Calculated properties

MgNa2SnSe4 (space group I-4) was studied in DFT-PBEsol, where its lattice parameter a equals 6.894 Å, its unit-cell parameter c equals 9.648 Å, its mass density equals 3.656 g/cm^3 and its mean nearest-neighbour distance equals 2.634 Å.

Within DFT-r2SCAN, Mg2Sn2S3Se (space group R-3m) is found to have a lattice parameter a of 3.910 Å, a unit-cell parameter c of 39.46 Å, a mass density of 4.397 g/cm^3 and a mean nearest-neighbour distance of 2.759 Å.

Within mTASK, delafossite CuAlO2 (space group R-3m) (remark: doubtful) is found to have a hole effective mass (harmonic mean over directions) of 2.068 m0. Measurements on CuAlO2 (R-3m) find a hole mass of 0.9 m_e (delafossite 3R, single crystal, in the basal plane, 300 K, ARPES).

Within DD-PBE0, C4F12O5Sb2 (space group C2/c) (pressurized to 2 GPa) is found to have a calculated minimum direct band gap of 9.112 eV.